crystal; symmetry; case; functional; result; observed
Sb3ScSe2Te4; R3m; -; PBE+D3(BJ); computed bandgap energy 0.3 eV; -
ordered Hf0.4Zr0.2Ti0.4N; Cm; -2.4% biaxial strain in the (010) plane; PET-OMat-S (machine-learned potential); "strain energy 24.54 meV/atom; average in-plane stress (tensile positive) -15.78 GPa"; -
barium disulfide (BaS2); C2/c; -; WC; mean atomic volume 29 A^3/atom; volume 29.04 Å³/atom (diffraction)
HfZrWMo3; R3m; -3% biaxial strain in the (0001) plane; optB86b-vdW; density of electronic states g(E) within roughly 0.2 eV on either side of the Fermi level 0.499 states/eV per atom; -
Co3La2; Cmce; +2% uniaxial strain along [100]; DFT-r2SCAN; magnetic moment 0.6 Bohr magnetons per atom; -
HfZrO4; I41/a; -; BLYP; formation enthalpy -3.6 eV atom⁻¹; -
GeSi3; P3m1; +2.4% biaxial strain in the (0001) plane; RPBE; "strain energy 14.69 meV/atom; average in-plane stress (tensile positive) 4.323 GPa"; -
K6Te4Zn; P63mc; +2% biaxial strain in the (0001) plane; DFT-PBE; out-of-plane strain normal to (0001) -2.174 %; -
CsF4LiZn; P4/mmm; at 6 GPa; DFT-PBEsol; m_h* (harmonic average over directions) 1.393 mₑ; -
PbRuO3; Pm-3m; -; DFT-PBEsol; magnetic moment 0.2 Bohr magnetons per atom; -
nickel(II) selenide (NiSe); Fm-3m; -; DFT-PBEsol; "Debye characteristic temperature from elastic data 305.4 K; single-crystal elastic constant C11 180.4 GPa; single-crystal elastic constant C12 90.23 GPa; single-crystal elastic constant C13 120.0 GPa; single-crystal elastic constant C33 160.7 GPa; single-crystal elastic constant C44 71.39 GPa"; -
MoN2Nb; P-6m2; +0.8% uniaxial strain along [0001]; DFT-PBE; "cell parameter a 2.951 Å; c lattice constant 5.546 Å; density 8.611 g cm⁻³; nearest-neighbor distance averaged over all atoms 2.188 Å; smallest first-neighbour distance of molybdenum 2.179 Å; maximum first-shell Mo–neighbour separation r_max 2.179 Å"; -
GeNi3PtSi3; Pm; -; DFT-r2SCAN; density of electronic states g(E) within roughly 0.2 eV on either side of the Fermi level 0.287 states/eV per atom; -
Ni3Sb2Sn2; Cm; -0.8% biaxial strain in the (001) plane; PET-OMat-S (machine-learned potential); "strain energy 1.078 meV/atom; average in-plane stress (tensile positive) -1.181 GPa"; -
hcp aluminum; P63/mmc; -; DFT-PBE; "density of electronic states g(E) within roughly 0.2 eV on either side of the Fermi level 0.428 states/eV per atom; avg. Fermi velocity v_F 14.69 10⁵ m/s"; -
As2Be2Mg; P-3m1; -; DFT-PBEsol; mean atomic volume 16 A^3/atom; -